First-principles data

| Compound | Space group | Functional | Result | experimental value |
|---|---|---|---|---|
| Li2Ba3V2O7Cl4 | No. 12 | DFT-r2SCAN | cell volume per atom 18.6 Å3/atom | volume 18.55 Å³/atom (293 K, diffraction) |
| AuIr(SO4)2 | C2/m | DFT-r2SCAN | electric field gradient V_zz at S 2.03 ×10²¹ V/m²; EFG asymmetry parameter η at the S site 0.46; abs(C_Q) for S 3.41 MHz; highest pure quadrupole resonance frequency of sulfur 1.76 MHz | - |